Formula	Symmetry	System	Theory	Remark	Calculated bandgap [eV]	experiment
copper selenophosphate (Cu3PSe4)	Pmn21	+1% biaxial (100) strain at constant perpendicular cell length	PBEsol	-	0.0	unstrained Cu3PSe4 (Pmn21): band gap = 1.35 eV (optical band gap)
In2GaAlN4	P3m1	+2.4% uniaxial strain along [0001], other dimensions held	PBEsol	-	0.2	-
Si7C9	Pmm2	at 1.5 GPa	r2SCAN+rVV10	-	0.0	-
MgCdGa2Al2O8	Imm2	+2% uniaxial strain along [100], other dimensions held	LDA	-	2.6	-
BiCu2InO4	P2/m	-	PBE+U	-	1.7	-
cubic sodium tantalate	-	+2% (001) biaxial strain	GW (G0W0@PBE)	-	3.4	unstrained NaTaO3 (orthorhombic perovskite, Pnma): band gap = 4.0 eV
HfSn3O8	P-42m	-	HSE06	-	3.3	-
Ti6BC3	Amm2	in the unit cell of Mo6BC3	LDA	-	0.0	-
SrSbSe2F	P4/nmm	-	HSE06	doubtful: the gap is so narrow that the bands may be crossed or inverted	0.1	-
Ir5Co3Al8	Amm2	-1% (100) biaxial strain	PBE	-	0.0	-
ordered HfSe1.5Te0.5	-	atomically thin sheet, in-plane ε_xx = ε_yy = +2.4%	PBE+SOC	doubtful: the gap is so narrow that the bands may be crossed or inverted	0.0	-
PdCoB2	I-4m2	-	r2SCAN	-	0.0	-
TaNbW2As8	Cm	-	LDA	-	0.0	-
LaCo3Pb2	P6/mmm	at 3 GPa	PW91	-	0.0	-
Hf4Al2CO	P-3m1	-	SCAN	-	0.0	-
Ag5PS4Cl2	Amm2	+0.8% (010) biaxial strain	PBE	-	1.3	unstrained Ag5PS4Cl2 (Amm2): band gap = 2.71 eV (powder, UV-vis-NIR diffuse reflectance)